* Ba₂Li₄Sn₂SeS₅Te₂ in Cm: GGA-PBEsol formation energy from the elements -1.1 eV atom⁻¹
* Hf₃TiRh₄Ge₄ in Pm: PET-OMat-S (machine-learned potential) lowest zone-centre optic mode frequency (negative when imaginary) 66.31 cm-1
* BeLi₂F₄ in I4̄2m: GGA-PBEsol volume per atom 10 Å³ per atom [expt.: BeLi2F4 (R-3): volume = 10.82 Å³/atom (diffraction)]
* Hf₂SnSSe₅ in P3m1, biaxial ε∥ = -2%, (0001) plane: rev-vdW-DF2 strain-induced change in total energy 9.163 meV/atom, mean in-plane stress (negative in compression) -2.985 GPa
* In₆PSb₅ in Pmmm: GGA-PBEsol density of states N(E) averaged over approximately EF ± 0.4 eV 0.522 states/eV per atom
* Mo₃Ru₂ in R3̄m: r²SCAN volume per atom 15 Å³ per atom
* C₄Cl₃CoO₄Si in R3, under 4.5 GPa: r2SCAN+D3(BJ) volume per atom 15 Å³ per atom
* BaCuSO in Pmmm: r2SCAN+D3(BJ)-ATM density of states N(E) averaged over approximately EF ± 0.2 eV 0.364 states/eV per atom, avg. Fermi velocity vF 4.683 10⁵ m/s
* YZnAl in Imm2: PET-MAD-S 1.6 (machine-learned potential) incompressibility 68 GPa
* SnMg2F6 in P-62m: HSE06@PBE calculated electronic band gap 5.2 eV
* caesium arsenate in Imm2: BEEF-vdW me* 0.43 m_e
* PNO2Br6 in C2/m: r2SCAN+D3(BJ) (remark: doubtful) me* 7.00 m_e